First-principles data

monoclinic Na2Cu4In3 (C2/m, no. 12), (112) surface / r2SCAN / surface energy 0.2 J/m2
Co3O4 (Fd-3m), (111) surface / r2SCAN / surface energy 1.9 J/m2
tetragonal AgZn2InS4 (I-4, no. 82) / HSE06 / calculated least direct gap 2.10 eV / calculated band gap with spin-orbit coupling 2.09 eV / density 4.51 g/cm³ / energy above competing phases 13 meV/atom; vs observed: Ag0.5In0.5ZnS2 (alloy): optical gap = 1.95 eV (solid solution of ZnS and AgInS2)
tetragonal CaZr2Ir2 (I4/mmm, no. 139) / r2SCAN / formation energy -0.6 eV/atom
orthorhombic HgGeS (Pmmn, no. 59), V(S)^{0} center / r2SCAN+rVV10 / change of the net moment by a vacancy 0.00 μB
orthorhombic Zr3PbN (Cmcm, no. 63) / r2SCAN / formation energy -1.0 eV/atom
rhombohedral Bi3InS6 (R3m, no. 160) / HSE06+D3 / calculated band gap 1.3 eV
ZrNbSi (Pnma), temperature: 1600 / PET-MAD / difference between the largest and the smallest expansion along the cell's axes, from 300 K to 1600 K, in dynamics under a universal potential 5.6 10⁻⁶/K
tetragonal Ru2Ge3, Ag(i) center / r2SCAN (remark: may include the filling of a band) / binding energy of one added Ag atom -3.09 eV
ZrSnO4 (P2/c) / r2SCAN+rVV10 / mean electron effective mass 0.89 m_e
alpha-BaZn2As2 (Pnma) / r2SCAN+rVV10 / calculated band gap 0.5 eV; vs observed: BaZn2As2 (tetragonal ThCr2Si2-type (beta), I4/mmm): band gap = 0.23 eV (ceramic, four-probe dc conductivity)
tetragonal ordered CdTe0.5Se0.5 (P-4m2, no. 115), (112) surface / the study of adsorption in HSE06+D4 (starting from r2SCAN+rVV10's structures) / adsorption energy of O by HSE06+D4 2.32 eV / adsorption energy of S by HSE06+D4 0.65 eV / adsorption energy of O less that of S by HSE06+D4 1.674 eV